First-principles data

HSE06 hybrid DFT gives Sr₃GeBr₂ (space group No. 12) a computed minimum direct energy gap of 0.96 eV.
HSE06 hybrid DFT predicts that LiCaCrF6 (space group P-31c) has a computed minimum direct energy gap of 6.08 eV, a density ρ of 3.18 g/cm³ and a ΔE vs. competing phases of -20 meV/atom.
HSE06 hybrid DFT gives ordered ZnSe₀.₅S₀.₅ (space group No. 160) a computed minimum direct energy gap of 2.62 eV and a bandgap calculated with spin–orbit coupling (SOC) of 2.49 eV.
HSE06 hybrid DFT gives MnAgCs₂Cl₆ (space group No. 139) a computed minimum direct energy gap of 0.52 eV, a density ρ of 3.73 g/cm³ and a ΔE vs. competing phases of 17 meV/atom.
In the lab, BN (hexagonal (h-BN), P63/mmc) shows a smallest direct gap of 6.4 eV (film, 300 K, photocurrent spectroscopy). r2SCAN+rVV10 predicts that h-boron nitride (space group No. 194) has a computed minimum direct energy gap of 5.17 eV.
HSE06 hybrid DFT gives ordered CdTe₀.₂₅Se₀.₇₅ (space group No. 25) a computed minimum direct energy gap of 1.28 eV.
r2SCAN+U predicts that Mn2V3O8 (space group C2/m) has a computed minimum direct energy gap of 1.00 eV.
HSE06 hybrid DFT gives C₆H₅N₃ (space group No. 14) a computed minimum direct energy gap of 4.71 eV.
Experiment gives NaF (Fm-3m) a band gap of 11.0 eV. HSE06 hybrid DFT gives rock-salt sodium fluoride a computed minimum direct energy gap of 8.73 eV.
HSE06 hybrid DFT predicts that Au₂GeSeS₂ (space group No. 36) has a computed minimum direct energy gap of 2.10 eV and a bandgap calculated with spin–orbit coupling (SOC) of 1.63 eV.
r2SCANh gives LiSb₃O₄Cl₂ (space group No. 38) a computed minimum direct energy gap of 3.60 eV, a density ρ of 5.14 g/cm³ and a ΔE vs. competing phases of 33 meV/atom.
HSE06 hybrid DFT gives MgInAlS4 (space group I-4) a computed minimum direct energy gap of 3.77 eV.